Tl2Ca3O6 (Pbam): theory against experiment

Volume
- calculated, DFT (r2SCAN): 14.12 Å³/atom
- measured: 14.08 Å³/atom (diffraction)